Computed values

Formula	Symmetry	System	Method	Remark	Average volume per atom [Å³ per atom]	expt.
monoclinic AgIn	P2_1/m	-	DFT-r2SCAN	-	21.0	-
triclinic Au2SSe3SiSr	P1	-	DFT-PBEsol	-	24.9	-
cubic CuNiRhSi	F-43m	-	PET-OMat-S (machine-learned potential)	-	12.0	-
tetragonal Br4Cs4FrH	I4/m	-	DFT-r2SCAN	-	46.9	-
tetragonal Ag8Ga	I4/mmm	-	SG4	-	16.5	-
A15 SbV3	Pm-3n	-	MS1	-	14.8	volume = 15.07 Å³/atom (diffraction)
monoclinic Ag2O4SiZn	Pc	+1.5% biaxial strain in the (001) plane	DFT-r2SCAN	-	13.1	unstrained Ag2O4SiZn (Pc): volume = 12.98 Å³/atom (diffraction)
triclinic Ge2PbSi4Sn5	P1	-	MACE-MPA-0 (machine-learned potential)	-	28.1	-
rhombohedral AgCs3K2Sb2	R-3m	-	r2SCAN+SOC	-	41.8	-
cubic AuBa4	Pm-3m	-	SG4	-	53.2	-
tetragonal GeV3	P4/mmm	-	DFT-PBEsol	-	13.0	GeV3 (Pm-3n): volume = 13.61 Å³/atom (diffraction)
rhombohedral HMgNSr	R3m	-	DFT-r2SCAN	-	15.3	-
2H-CSi	-	-0.5% uniaxial strain along [11-20]	PBEsol+D3	-	10.3	unstrained CSi (P63mc): volume = 10.34 Å³/atom (diffraction)
Mg3Pt2PdGa3	P-62m	-	PET-MAD-S 1.6 (machine-learned potential)	-	16.9	-
trigonal As2In6N3P	P31m	at 6 GPa	r2SCAN+D3(BJ)-ATM	-	19.6	-
In4AlN2P3	R3m	-	DFT-r2SCAN	-	20.3	-
hexagonal GeNSc2	P6_3/mmc	-	DFT-PBEsol	-	15.0	-
KGdPo2	P63/mmc	-	DFT-r2SCAN	-	39.0	-
monoclinic ClHgI3Pb2	Cm	-	HISS	-	51.5	-
tetragonal Cd2Se4Sn	I-42m	-	PET-OMat-S (machine-learned potential)	-	31.2	-
orthorhombic CrNi3P3Pd2	Amm2	-	rVV10	-	12.6	-
tetragonal S3W	P4/nmm	-	DFT-HSE06	doubtful: it relaxed to a cell whose proportions differ from the given one's by over 8%	32.5	-
HfPdNiAl	F-43m	-	MS-PBEl	-	15.1	-
tetragonal AsLaRh	I4_1md	-2.25% biaxial strain in the (001) plane	r2SCAN+SOC	-	21.6	unstrained AsLaRh (I41md): volume = 21.84 Å³/atom (diffraction)
CaRuSi2	P4/mmm	-	DFT-HSE06	-	16.1	-
orthorhombic AlRh	Cmme	-	DFT-r2SCAN	-	13.8	-
tetragonal Ac2Br2SSe	P-4m2	+1.5% biaxial strain in the (001) plane	PBEsol+SOC	-	32.5	-
monoclinic CNNb2Ti2	Pm	-	PET-OMat-S (machine-learned potential)	-	13.4	-
AlN	-	-	DFT-r2SCAN	-	10.4	volume = 10.43 Å³/atom (diffraction)
tetragonal Ga4ScV2	I4/mmm	-	DFT-PBEsol	-	15.0	-
trigonal CaLi2Se2	P-3m1	-	DFT-PBEsol	-	20.6	-
trigonal BaO8P2Zr	P-3m1	-	MS-PBEl	-	15.7	-